DFT results

When orthorhombic Re3Mn3In2C2 (#47) is calculated with PBEsol (remark: not the ground state; without LO-TO splitting), the highest phonon wavenumber at q = 0 (without LO–TO splitting) is 832 cm^-1.
When rhombohedral Co3PtNi3 (#160) is calculated with EAM (force field), the lowest ω_opt(Γ) (< 0 if imaginary) is 45.92 cm^-1.
When Heusler NiRh2Sn is calculated with revPBE, the D(E) averaged from about 0.2 eV below to about 0.2 eV above EF is 1.269 states/eV per atom, the avg. Fermi velocity vF is 1.758 10⁵ m/s, the electron spin polarization in an energy window around EF is -76.71 % and the maximum atom-resolved spin moment is 0.693 Bohr magnetons.
We ran PBE on monoclinic Au2BiSbS4 (#9) (uniaxial strain ε = +1.5% along [001]) (remark: doubtful: the cell may not be fully relaxed) and found that its length of lattice vector a is 18.69 Å, its lattice parameter b is 4.222 Å, its c-axis length is 14.42 Å, its density is 5.184 g/cm^3, its first-shell Bi bond distance (max.) is 2.928 Å and its average lateral strain is -0.302 %.
When monoclinic Zn2GeSiN4 (#7) is calculated with PBEsol, the length of lattice vector a is 5.110 Å, the lattice parameter b is 5.342 Å, the c-axis length is 8.121 Å, the density is 5.532 g/cm^3, the mean nearest-neighbour (NN) spacing is 1.832 Å and the conventional unit cell angle β is 128.9 degrees.
We ran GFN1-xTB (tight binding) on GeSi7 (Pm) (+3% shear strain between [010] and [100]) and found that its theoretical E_gap is 0.30 eV.
When In3AlP3As (Aem2) (-0.5% uniaxial strain along [010]) is calculated with PBEsol, the length of lattice vector a is 8.241 Å, the lattice parameter b is 8.179 Å, the c-axis length is 11.64 Å, the density is 4.565 g/cm^3, the mean nearest-neighbour (NN) spacing is 2.447 Å and the smallest first-neighbour distance of indium is 2.536 Å.
We ran r²SCAN on cubic ordered InSe0.75S0.25 (#221) (uniaxial strain ε = +1.5% along [111]) and found that its theoretical E_gap is 0.00 eV.
When monoclinic AgAsO2 (#5) (uniaxial strain ε = +1% along [001]) is calculated with PBEsol, the lowest ω_opt(Γ) (< 0 if imaginary) is 50.13 cm^-1, the relative permittivity εr (electronic contribution, averaged over directions) is 4.625 and the directionally averaged long-wavelength refractive index is 2.151.
When hexagonal WS2 (#194) is calculated with HSE06, the theoretical E_gap is 1.42 eV. Experiment gives it a band gap of 1.4 eV (layered van der Waals crystal, 300 K, ionic liquid-gated ambipolar transistor transfer curves).
We ran PET-MAD-S 1.6 (machine-learned potential) on scheelite-type SrMoO4 (I41/a) (+3% uniaxial strain along [001]) and found that its strain energy is 3.087 meV/atom and its uniaxial stress (tension positive) is 2.287 GPa.
We ran WC on palmierite-type Ba3Nb2O8 (shear strain of +3.6% between the [0001] and [1-100] directions) and found that its theoretical smallest valence-to-conduction band gap at the same k-point is 4.709 eV.
We ran PBE on rhombohedral ZrTa4C5 (#166) (under 10 GPa) and found that its D(E) averaged from about 0.2 eV below to about 0.2 eV above EF is 0.272 states/eV per atom.
When monoclinic ordered W0.5Mo0.5Si2 (#12) (shear strain of +3% between the [001] and [010] directions) is calculated with LDA, the mean nearest-neighbour (NN) spacing is 2.560 Å, the smallest first-neighbour distance of molybdenum is 2.559 Å and the first-shell Mo bond distance (max.) is 2.620 Å.
When orthorhombic HfWSi4 (#22) is calculated with PBEsol, the density is 9.078 g/cm^3, the mean nearest-neighbour (NN) spacing is 2.539 Å, the length of lattice vector a is 4.777 Å, the lattice parameter b is 8.420 Å, the c-axis length is 8.634 Å and the mean distance between the hafnium site and the 14 closest atoms is 2.862 Å.
We ran HSE06 on rutile MgF2 (#136) (biaxial ε∥ = -2.4%, (001) plane) and found that its theoretical smallest valence-to-conduction band gap at the same k-point is 9.515 eV. In experiments on unstrained MgF2 (P42/mnm), the optical gap is 11.8 eV (single crystal, approximate one-photon absorption edge).
When trigonal Al3PAs2 (#156) (biaxial ε∥ = +1.5%, (11-20) plane) is calculated with PBEsol, the direction-averaged hole mass mh (harmonic mean) is 0.269 m₀.
When tetragonal Zn4SSeTe2 (#111) is calculated with PBEsol, the direction-averaged hole mass mh (harmonic mean) is 0.207 m₀.
We ran PBE on 3C-AlN and found that its heat of formation is -1.39 eV per atom. When AlN (P63mc) is measured, the formation enthalpy is -318 kJ/mol (298.15 K).
When orthorhombic CoAs (#62) is calculated with SevenNet-l3i5 (machine-learned potential), the heat of formation is -0.33 eV per atom. In the lab, CoAs (Pnma) shows a formation enthalpy of -13.6 kcal/mol (CoP type, 298 K).
We ran PBEsol on BaSrRu2O6 (Amm2) and found that its length of lattice vector a is 7.446 Å, its lattice parameter b is 3.237 Å, its c-axis length is 10.27 Å, its density is 7.015 g/cm^3 and its mean nearest-neighbour (NN) spacing is 2.105 Å.
When hexagonal Ti4InAlO2 (#187) (biaxial ε∥ = +1.6%, (10-10) plane) is calculated with CHGNet 0.3.0 (machine-learned potential), the strain energy is 2.559 meV/atom and the average in-plane normal stress (+ tensile, − compressive) is 1.804 GPa.
When Sr2RuNbO6 (I4/m) is calculated with SCAN, the magnetization M is 0.10 μ_B/atom.
We ran PBE on monoclinic InGa2AlAs4 (#8) and found that its mean distance between the arsenic site and the 4 closest atoms is 2.536 Å.